* tetragonal SrLa2Cu (P4mm): DFT-PBEsol volume per atom 30.9 Å3/atom
* tetragonal Ag2MnSnS4 (I-42m): r2SCANh volume per atom 20.5 Å3/atom
* orthorhombic Ti2TaW3 (Cmmm): PET-OMAD-S (machine-learned potential) wavenumber of the lowest-lying optical phonon at the Brillouin zone centre (negative if imaginary) 78.74 cm⁻¹
* Hf2CSn MAX phase (P63/mmc), +6.75% shear strain between [1-100] and [0001]: PET-OMat-S (machine-learned potential) E_strain 23.42 meV/atom, shear stress σs 6.216 GPa
* tetrataenite (NiFe), +1.5% uniaxial deformation along [100]: DFT-PBEsol volume per atom 10.9 Å3/atom [experimental value: unstrained NiFe (P4/mmm): volume 11.49 Å³/atom (diffraction)]
* monoclinic Mg2Cd3ZnO6 (C2): BLYP E_form -1.85 eV atom⁻¹
* PdNiAuSn (I-4m2): rev-vdW-DF2 DOS near EF (about ±0.2 eV) 0.559 states/eV per atom, mean magnitude of the group velocity on the Fermi surface 6.303 10⁵ m/s
* tetragonal TiVAl2 (P4/mmm): PBEsol+DMFT long-time d-shell moment in the paramagnet (maximum over sites) 0.296 μ_B, maximum equal-time d-shell moment 1.882 μ_B, quasiparticle mass enhancement 1.326
* Rb2Ga2SiGe (P-6m2), +3% biaxial strain in the (0001) plane, other dimensions held: MACE-MPA-0 (machine-learned potential) (remark: without LO-TO splitting) highest phonon wavenumber at q = 0 (without LO–TO splitting) 243 cm⁻¹
* GaPO2S2 (P1): DFT-r2SCAN calculated direct band gap 3.919 eV
* orthorhombic SrCaCdAsSb (Cmc2_1): DFT-r2SCAN volume per atom 29.6 Å3/atom
* tetragonal Rh6CuNiAl4 (I4/mmm): DFT-r2SCAN volume per atom 13.0 Å3/atom
* orthorhombic In3AlP2As2 (Amm2), uniaxial strain ∥ [001]: +1.5%, transverse dimensions constant: DFT-PBEsol (remark: without LO-TO splitting) highest phonon wavenumber at q = 0 (without LO–TO splitting) 355 cm⁻¹
* trigonal NaLiZnTe2 (P3m1): mBJ+SOC me* 0.20 m_e
* h-BN (P63/mmc): G0W0+BSE ground-state direct-exciton binding energy 0.806 eV, optical gap (lowest bright exciton) 6.119 eV, index of refraction n at a wavelength of 589 nm accounting for electron-hole attraction 2.069 [experimental value: exciton binding energy 149 meV (hBN, single crystal, optical absorption and cathodoluminescence), refractive index 1.952 (3-coordinated, at 589 nm, mean over crystal directions)]
* NaCl-type CdSe, -2.4% (110) biaxial strain: DFT-r2SCAN wavenumber of the lowest-lying optical phonon at the Brillouin zone centre (negative if imaginary) 86.80 cm⁻¹